Calculated properties

According to SG4, CdSb2 [#98] (biaxially strained by +1.5% in the (110) plane) has a volume of 30.8 Å³ per atom. At the PBEsol level, AgTeF6 [#225] shows a volume of 19.7 Å³ per atom. At the LDA level, Hg4MgSeTe4 [#44] (external pressure of 1 GPa) shows a volume of 31.7 Å³ per atom. According to PBEsol, Rh2TaZr [#123] has a volume of 16.3 Å³ per atom. At the TM level, AuRb2Cl [#63] (uniaxial strain ∥ [010]: +2.4%) shows a volume of 36.0 Å³ per atom. According to SCAN+rVV10, Hf6Te3Se [#38] has a volume of 23.9 Å³ per atom. According to MACE-MPA-0 (machine-learned potential), MgCdSe2 [P-4m2] has a volume of 28.6 Å³ per atom. At the PBEsol level, Au4RbCs5I2 [#12] shows a volume of 47.8 Å³ per atom. According to PBEsol, Ag5ScSi [#123] has a volume of 17.8 Å³ per atom. At the SevenNet-l3i5 (machine-learned potential) level, CaTiF6 [Fm-3m] (+2% uniaxial strain along [110]) shows a volume of 18.1 Å³ per atom. In experiments on unstrained CaTiF6 (R-3m), the volume is 16.99 Å³/atom (diffraction). According to PBEsol, YCo2Si2 [I4/mmm] has a volume of 14.2 Å³ per atom. According to HISS+SOC, B6P2AsSb3 [#156] has a volume of 14.8 Å³ per atom. According to r2SCAN, Pb2Hg2TeSe3 [#42] has a volume of 35.9 Å³ per atom. According to PBEsol, Ga2AuAg3La2Mg2 [#5] has a volume of 21.6 Å³ per atom. At the PBEsol level, CuPdP [F-43m] shows a volume of 14.2 Å³ per atom. At the rVV10 level, Se2S [#5] (biaxially strained by +0.5% in the (010) plane) (remark: doubtful: it relaxed to a cell whose proportions differ from the given one's by over 8%) shows a volume of 25.8 Å³ per atom.